Simulation summary

compound	symmetry	functional	remark	net magnetic moment μ [μ_B/atom]	observed
LuCo3	R-3m, No. 166	optB88-vdW	-	0.9	-
ZrAu2	I4/mmm	LAK	-	0.1	-
europium hexaboride	Pm-3m, No. 221	DFT (r2SCAN)	-	1.0	saturation moment per atom = 1 μB (cubic hexaboride)
Pb2MnO4	P-42_1c, No. 114	DFT (r2SCAN)	in its own antiferromagnetic order	0.0	-
iron(II) pyroborate	P-1, No. 2	hybrid DFT (HSE06)	in its own antiferromagnetic order	0.0	-
tephroite (dimanganese silicate)	-	r2SCANh	in its own antiferromagnetic order	0.0	-
alpha-manganous sulfate	-	BEEF-vdW	in its own antiferromagnetic order	0.0	-
K3GdF6	P2_1/c, No. 14	AM05	-	0.7	-
delta-titanium(II) hydride	-	revTPSS	-	0.0	-
CsCl-type zirconium cobalt	-	optB86b-vdW	-	0.4	-
gadolinium monosilicide	Pnma, No. 62	revPBE+D3	in its own antiferromagnetic order	0.0	saturation moment per atom = 3.65 μB (single crystal, in a saturating field, 4.2 K, pulsed-field magnetization up to 40 T)
GdB6	Pm-3m	BEEF-vdW	in its own antiferromagnetic order	0.0	-